Computed values

formula; symmetry; case; functional; remark; result; measured
Cd2Mg3ZnTe6; P1, no. 1; -; DFT (PBEsol); -; static dielectric constant ε_0 9.6; -
PbSi4C2Ge3; Imm2, no. 44; -; DFT (PBEsol); -; Debye temperature derived from elastic moduli 375.8 K; -
CaAlAsO; P63mc, no. 186; -; DFT (PBEsol); without LO-TO splitting; top zone-centre optical mode 772 cm⁻¹; -
Sr2ZnSbBi; Cmc21, no. 36; -; PBE0; doubtful: a reported test of magnetic order or of stability may not show what is said of it; calculated electronic band gap 1.22 eV; -
CdPbSn2Te4; P2/m; on the lattice of MgPbSn2Te4; r2SCAN meta-GGA; -; "average nearest-neighbour interatomic distance 3.133 angstrom; mean Cd-site bond distance (CN = 6) 3.109 angstrom"; -
SrPt3Al2; P6/mmm, no. 191; -; HISS; -; volume 18.1 Å³ per atom; volume 18.02 Å³/atom (293 K, diffraction)
Sr3Bi2Se6; R-3m; -; HISS; -; calculated electronic band gap 1.46 eV; -
ScMo5; P4/mmm, no. 123; -; PET-MAD-S 1.6 (machine-learned potential); without LO-TO splitting; top zone-centre optical mode 255 cm⁻¹; -
BeCd2Zn3Te6; P3m1, no. 156; -; HSE06 hybrid DFT; -; calculated smallest direct gap 1.803 eV; -
HfTaZnGa; I-4m2, no. 119; -; DFT (PBEsol); -; Debye temperature derived from elastic moduli 304.5 K; -
Ga2CrN3; C2/m; -; DFT (PBEsol); -; "transverse wave speed c_T in a polycrystalline solid 4.623 km s⁻¹; Debye temperature derived from elastic moduli 729.4 K"; -
AgAlTe2; R-3m, no. 166; using the InAlTe2 cell parameters; DFT (PBEsol); -; "electronic density of states near the Fermi level (within about 0.2 eV) 0.451 states/eV per atom; mean magnitude of the group velocity on the Fermi surface 4.392 10⁵ m/s; polarization-averaged intraband plasma energy 3.025 eV; intraband plasma frequency ω_p (E ∥ ab) 3.179 eV; intraband plasma frequency ω_p (E ∥ c) 2.688 eV; orientationally averaged ρλ figure of merit 27.05 10⁻¹⁶ Ω m²"; -